According to HSE06, rhombohedral Ag3Cd3Ga11Te20 (silver cadmium gallium telluride) [R3] has a calculated least direct gap of 1.66 eV.
At the r2SCAN+U level, rhombohedral Sr3Cu26O16 (strontium copper oxide) [R32] shows a bulk modulus of 71 GPa.
At the r2SCAN+rVV10 level, Al3SbTe3 [Pmm2] shows an energy of formation of -0.43 eV/atom.
According to r2SCAN+rVV10, cubic ordered GaSb0.75As0.25 [P-43m] has a net moment of 0.00 μB/atom.
According to r2SCAN, quasi-harmonic to first order, hexagonal PdAg intermetallic [P6_3/mmc] has a mean linear thermal expansion at 300 K by r2SCAN of 14.7 10⁻⁶/K, a mean linear thermal expansion from 300 to 1000 K by r2SCAN of 15.2 10⁻⁶/K, a mean Grüneisen parameter at 300 K by r2SCAN of 2.41 and a thermal pressure coefficient at 300 K by r2SCAN of 6.10 MPa/K.
At the G0W0 from r2SCAN level, Pb5Te4I [I4/m] (start: r²SCAN) shows a lifetime of electrons at 2 eV by G0W0 of 4.4 fs, an inelastic mean free path of electrons at 2 eV by G0W0 of 3.5 nm, a lifetime of holes at 2 eV by G0W0 of 20.8 fs, an inelastic mean free path of holes at 2 eV by G0W0 of 7.6 nm and an inelastic mean free path of electrons at 5 eV by G0W0 of 1.7 nm.
According to r2SCAN, tetragonal TiMoRe2 intermetallic [P4/mmm] has a mean ε2 of the transitions between bands from 800 to 2500 nm of 50.7, a mean absorption of a small sphere in water from 700 to 1350 nm of 3.4 μm² per μm³ and a mean absorption of a small sphere in water from 400 to 700 nm of 9.0 μm² per μm³.
At the the bands' velocities (r2SCAN, with PBEsol's spin-orbit correction) level, orthorhombic Sc5As4Te [Immm] shows a plasma energy in r2SCAN, with any correction for spin-orbit coupling of 3.07 eV.
According to r2SCAN, the (10-11) surface of HfZr3N4 [P-3m1] has a surface energy of 2.21 J/m2.
At the r2SCAN level, Pr2GaAl2Ge [Pmm2] shows a density of 5.68 g/cm³, an energy above competing phases of 33 meV/atom and a states at Fermi level of 0.33 per eV per atom.
According to r2SCAN, rhombohedral Be2GaF7 (beryllium gallium fluoride) [R-3] (temperature: 300, grain: 20) has a lattice thermal conductivity in its best direction at 300 K by the Boltzmann equation in r2SCAN of 4.38 W/(m K), a mean lattice thermal conductivity with one isotope of each element at 300 K by the Boltzmann equation in r2SCAN of 4.29 W/(m K), a share of the heat-carrying phonons' scattering that is by four-phonon collisions at 300 K by the Boltzmann equation in r2SCAN of 18.6 %, a free path beyond which half of the heat is carried at 300 K by the Boltzmann equation in r2SCAN of 10.6 nm, a lattice thermal conductivity along a at 300 K by the Boltzmann equation in r2SCAN of 4.38 W/(m K) and a lattice thermal conductivity along b at 300 K by the Boltzmann equation in r2SCAN of 4.38 W/(m K).
At the r2SCAN, from the optical spectrum level, Sc3GeSe2 [Immm] shows a plasma energy of the free electrons of 3.95 eV.
According to r2SCAN, the (101) facet of orthorhombic PbThTe3 (lead thorium telluride) [Fddd] has a surface energy of 0.28 J/m2.
At the r2SCAN level, orthorhombic Y2Co2Al intermetallic [Immm] shows a volume of 19.1 Å³/atom.
According to r2SCAN, the (20-21) surface of LaMgPt [P-62m] has a surface energy of 1.02 J/m2.
At the r2SCAN level, the (100) facet of tetragonal Tc5Si3 (technetium silicide) [I4/mcm] shows a surface energy of 2.32 J/m2.
According to strained cells' stresses (r2SCAN+rVV10), orthorhombic K2InGaSn4 intermetallic [P2_12_12_1] has a longitudinal modulus, as AMSET was given it of 76 GPa.
According to Boltzmann equation in PET-MAD, on a structure that the potential relaxed and DFT didn't, ScSbO4 [I41md] (temperature: 300) has a share of the lattice thermal conductivity that is tunnelling between modes at 300 K by the Boltzmann equation in a learned potential of 2.06 %, a share of the heat-carrying phonons' scattering that is by four-phonon collisions at 300 K by the Boltzmann equation in a learned potential of 3.8 %, a free path beyond which half of the heat is carried at 300 K by the Boltzmann equation in a learned potential of 64.3 nm, a lattice thermal conductivity along a at 300 K by the Boltzmann equation in a learned potential of 17.44 W/(m K), a lattice thermal conductivity along b at 300 K by the Boltzmann equation in a learned potential of 17.44 W/(m K) and a lattice thermal conductivity along c at 300 K by the Boltzmann equation in a learned potential of 24.22 W/(m K).
In experiments on PbZrO3 (Pbam), the volume is 14.25 Å³/atom (300 K, diffraction). At the r2SCANh level, PbZrO3 [R-3] shows a volume of 17.7 Å³/atom.
At the r2SCAN level, orthorhombic HfTa2ON4 [Cmcm] shows a bulk modulus of 209 GPa.
At the full matrix elements in PBEsol, on HSE06's bands level, CdAl3As3Se [R3m] (carriers: electrons) shows an electron mobility from full matrix elements of 700 cm²/(V s).
At the PBEsol level, hexagonal CrTc2C2 (chromium technetium carbide) [P6_3/mmc] shows a bulk modulus of 365 GPa.
At the r2SCAN+rVV10 level, pyrite-type CdSe2 [Pa-3] (temperature: 300) shows a lattice thermal conductivity in its best direction at 300 K by the Boltzmann equation in r2SCAN of 1.69 W/(m K), a mean lattice thermal conductivity with one isotope of each element at 300 K by the Boltzmann equation in r2SCAN of 1.70 W/(m K), a share of the heat-carrying phonons' scattering that is by four-phonon collisions at 300 K by the Boltzmann equation in r2SCAN of 11.9 %, a free path beyond which half of the heat is carried at 300 K by the Boltzmann equation in r2SCAN of 25.8 nm, a lattice thermal conductivity along a at 300 K by the Boltzmann equation in r2SCAN of 1.69 W/(m K) and a lattice thermal conductivity along b at 300 K by the Boltzmann equation in r2SCAN of 1.69 W/(m K).
At the r2SCAN+rVV10 level, Ca3Sc2S5 [R-3m] shows a resistivity times mean free path of 22.5 10⁻¹⁶ Ω m², a resistivity times mean free path, along the best axis of 16.1 10⁻¹⁶ Ω m², a resistivity times mean free path, along the worst axis of 109.8 10⁻¹⁶ Ω m² and a spin polarisation of the current, negative for the minority spin of 0.00 %.
According to r2SCAN, tetragonal CuHg2GaS4 (copper mercury gallium sulfide) [I-42m] (temperature: 300) has a lattice thermal conductivity along c at 300 K by the Boltzmann equation in r2SCAN of 0.66 W/(m K).
According to r2SCAN+rVV10, Heusler Ru2TiSn [Fm-3m] has a bulk modulus of 232 GPa.
According to r2SCAN+rVV10, rhombohedral Bi2MoTe2 (bismuth molybdenum telluride) [R-3m] has a volume of 30.8 Å³/atom.
At the r2SCAN level, trigonal CuCrTe2 (copper chromium telluride) [P-3m1] shows a bulk modulus of 69 GPa.
Experimentally, Ca2Pt3O8 (R-3m) has a volume of 13.13 Å³/atom (diffraction). At the HSE06 level, Ca2Pt3O8 [R-3m] shows a volume of 13.1 Å³/atom.
At the PBEsol level, tetragonal OsGeSi [P4mm] shows a shear modulus of 77 GPa and a Young's modulus of 202 GPa.
At the r2SCAN level, tetragonal Pd5Ag2Au5 intermetallic [P-4m2] shows a net moment of 0.00 μB/atom.
According to r2SCAN, K2BaO [P4/nmm] has a volume of 49.1 Å³/atom.